Q: What does r2SCAN give for diamond cubic Sn?
A: The DOS within ~0.2 eV of EF is 0.031 states/eV per atom, the Voigt–Reuss–Hill shear modulus is 25.20 GPa, the VRH Young's modulus is 63.51 GPa, the elastic stiffness constant C11 is 67.77 GPa, the elastic stiffness constant C12 is 32.36 GPa and the elastic stiffness constant C44 is 31.92 GPa.
When Sn (Fd-3m) is measured, the C11 is 69 GPa (cubic, single crystal), the C12 is 29.3 GPa (semiconducting form) and the C44 is 36.2 GPa (inelastic neutron scattering). When Sn (I41/amd) is measured, the shear modulus is 21 GPa (polycrystal, rolled). When Sn (tetragonal, I41/amd) is measured, the Young's modulus is 49.9 GPa.

Q: What does PBEsol give for TiTaSi2 (P-6m2, No. 187) (+2.4% uniaxial strain along [001], other dimensions held)?
A: The DOS within ~0.2 eV of EF is 0.469 states/eV per atom and the average band velocity magnitude at EF is 6.020 10⁵ m/s.

Q: What does PBE give for Co2PtNi (Pmmm, No. 47)?
A: The DOS within ~0.2 eV of EF is 1.140 states/eV per atom, the average band velocity magnitude at EF is 2.827 10⁵ m/s, the spin polarisation in the vicinity of the Fermi level is -72.19 %, the maximum site-projected spin moment is 1.805 Bohr magnetons, the Drude plasma energy ħω_p averaged over directions is 5.963 eV and the ρ × λ (directional average) is 6.883 10⁻¹⁶ Ω m².

Q: What does LAK give for W4Mo (C2/m, No. 12) (+2.4% biaxial strain in the (100) plane)?
A: The DOS within ~0.2 eV of EF is 0.386 states/eV per atom.

Task: estimate the PBEsol result for VPtNi2Si4 (Pm, No. 6).
Answer: DOS within ~0.2 eV of EF 0.546 states/eV per atom, spin polarisation in the vicinity of the Fermi level -2.23 % and maximum site-projected spin moment 0.510 Bohr magnetons

Task: estimate the LDA result for HfSnTiN3 (P3m1, No. 156).
Answer: DOS within ~0.2 eV of EF 0.098 states/eV per atom

Task: estimate the LDA result for Hf5C2N3 (I4/mmm) (-2.4% uniaxial strain along [001]).
Answer: DOS within ~0.2 eV of EF 0.228 states/eV per atom

Q: What does PBEsol give for Ti2HfCN2 (P3m1, No. 156) (+2.4% biaxial strain in the (0001) plane)?
A: The DOS within ~0.2 eV of EF is 0.347 states/eV per atom, the energy difference ΔE with respect to the unstrained lattice is 20.03 meV/atom and the average in-plane stress (tensile positive) is 12.50 GPa.

Q: What does WC give for face-centered cubic Mo?
A: The DOS within ~0.2 eV of EF is 1.241 states/eV per atom and the average band velocity magnitude at EF is 5.622 10⁵ m/s.

Task: estimate the PW91 result for ScZrVMn (Pmmm, No. 47) (+2.25% shear strain between [100] and [010]) (remark: not the ground state).
Answer: DOS within ~0.2 eV of EF 1.322 states/eV per atom, average band velocity magnitude at EF 2.469 10⁵ m/s, spin polarisation in the vicinity of the Fermi level -37.19 % and maximum site-projected spin moment 1.868 Bohr magnetons

Task: estimate the vdW-DF result for ZrNb3C4 (R-3m, No. 166).
Answer: DOS within ~0.2 eV of EF 0.354 states/eV per atom

Q: What does BLYP give for WCoGe (P3112, No. 151)?
A: The DOS within ~0.2 eV of EF is 0.866 states/eV per atom.

Q: What does PBE give for Sn2CGe (P-4m2, No. 115)?
A: The DOS within ~0.2 eV of EF is 0.173 states/eV per atom and the average band velocity magnitude at EF is 3.830 10⁵ m/s.

Task: estimate the rVV10 result for B11 ZrAg.
Answer: DOS within ~0.2 eV of EF 0.584 states/eV per atom and average band velocity magnitude at EF 4.771 10⁵ m/s

Q: What does r2SCAN give for rocksalt SnP (Fm-3m, No. 225)?
A: The DOS within ~0.2 eV of EF is 0.321 states/eV per atom and the average band velocity magnitude at EF is 13.79 10⁵ m/s.

Q: What does PBEsol give for LaCuPb (P63/mmc, No. 194) (remark: doubtful)?
A: The DOS within ~0.2 eV of EF is 0.286 states/eV per atom.

Task: estimate the PBE result for SrScIr4 (F-43m, No. 216).
Answer: DOS within ~0.2 eV of EF 0.881 states/eV per atom

Q: What does PBEsol give for NbMo (Cmmm, No. 65)?
A: The DOS within ~0.2 eV of EF is 0.630 states/eV per atom and the average band velocity magnitude at EF is 7.468 10⁵ m/s.

Q: What does r2SCAN give for Sr2Pd2In (C2/c) (+1.6% uniaxial strain along [001], other dimensions held)?
A: The DOS within ~0.2 eV of EF is 0.388 states/eV per atom.

Q: What does vdW-DF-cx give for TaHfSi2 (P21/m, No. 11)?
A: The DOS within ~0.2 eV of EF is 0.408 states/eV per atom.

Q: What does PBEsol give for cubic LaTiO3 (Pm-3m)?
A: The DOS within ~0.2 eV of EF is 0.395 states/eV per atom.

Q: What does LDA give for Mn2SSe (P-6m2, No. 187) (+2% uniaxial strain along [1-100]) (remark: doubtful)?
A: The DOS within ~0.2 eV of EF is 0.347 states/eV per atom and the average band velocity magnitude at EF is 2.557 10⁵ m/s.

Q: What does rVV10 give for Ti (P6/mmm)?
A: The DOS within ~0.2 eV of EF is 1.040 states/eV per atom and the average band velocity magnitude at EF is 2.118 10⁵ m/s.

Q: What does LDA give for CoPdSi4 (P4/mmm)?
A: The DOS within ~0.2 eV of EF is 0.206 states/eV per atom.